Simulation summary

Calculations on PbSnTeSe [No. 160] with HSE06+D3, of the electrons alone, at long wavelengths yield a linear birefringence of 0.096 and an index of refraction (n) of 5.360.

Calculations on CdPt3O6 [No. 65] with HSE06, of the electrons alone, at long wavelengths yield a linear birefringence of 0.383 and an index of refraction (n) of 2.804.

With HSE06, on the structure from r2SCAN+U, of the electrons alone, at long wavelengths, we obtain for Ni2SiO4 [Fd-3m] a linear birefringence of 0.000 and an index of refraction (n) of 1.950. In experiments on Ni2SiO4 (orthorhombic, Pnma), the refractive index is 1.987 (at 589 nm, middle principal value).

With r2SCANh, of the electrons alone, at long wavelengths, we obtain for fergusonite lanthanum orthoniobate a linear birefringence of 0.088 and an index of refraction (n) of 2.054. When it is measured, the refractive index is 2.187 (fergusonite, single crystal, greatest principal value).

With r2SCAN, of the electrons alone, at long wavelengths, we obtain for ZrSnO4 [P2/c] a linear birefringence of 0.070 and an index of refraction (n) of 2.094.

With r2SCANh, of the electrons alone, at long wavelengths, we obtain for CuZn2GaTe4 [No. 121] a linear birefringence of 0.019 and an index of refraction (n) of 2.912.

Calculations on BiMg2VO6 [No. 62] with r2SCAN, of the electrons alone, at long wavelengths yield a linear birefringence of 0.147 and an index of refraction (n) of 1.942.

Calculations on PZT 40/60 [No. 25] with r2SCANh, of the electrons alone, at long wavelengths yield a linear birefringence of 0.057 and an index of refraction (n) of 2.344. As measured, PbZr0.4Ti0.6O3 (alloy, P4mm) has a refractive index of 2.5 (film, at 800 nm, ellipsometry).

With HSE06, on the structure from r2SCAN+U, of the electrons alone, at long wavelengths, we obtain for CaNiSi2O6 [C2/c] a linear birefringence of 0.037 and an index of refraction (n) of 1.740. In experiments on it, the refractive index is 1.7362 (clinopyroxene, at 589 nm, least principal value).

With HSEsol, of the electrons alone, at long wavelengths, we obtain for Ba3Al2As4 [No. 62] a linear birefringence of 0.103 and an index of refraction (n) of 2.905.

With B3LYP, of the electrons alone, at long wavelengths, we obtain for scheelite-type barium molybdate(VI) a linear birefringence of 0.011 and an index of refraction (n) of 1.777.

Calculations on Mg2ZnS3 [No. 9] with r2SCAN, of the electrons alone, at long wavelengths yield a linear birefringence of 0.010 and an index of refraction (n) of 2.061.

With HSE06, of the electrons alone, at long wavelengths, we obtain for lanthanum stannate pyrochlore a linear birefringence of 0.000 and an index of refraction (n) of 1.993.

Calculations on zircon-type ZrSiO4 with r2SCANh, of the electrons alone, at long wavelengths yield a linear birefringence of 0.051 and an index of refraction (n) of 1.926. Experiment gives it a size of the birefringence of 0.055 (zircon, single crystal, visible) and a refractive index of 1.92 (zircon, at 589 nm, 293 K).

With r2SCANh, of the electrons alone, at long wavelengths, we obtain for Nb2MoO8 [P1] a linear birefringence of 0.172 and an index of refraction (n) of 2.137.

Calculations on huntite-type gadolinium gallium borate with HSE06, on the structure from r2SCAN, of the electrons alone, at long wavelengths yield a linear birefringence of 0.080 and an index of refraction (n) of 1.802.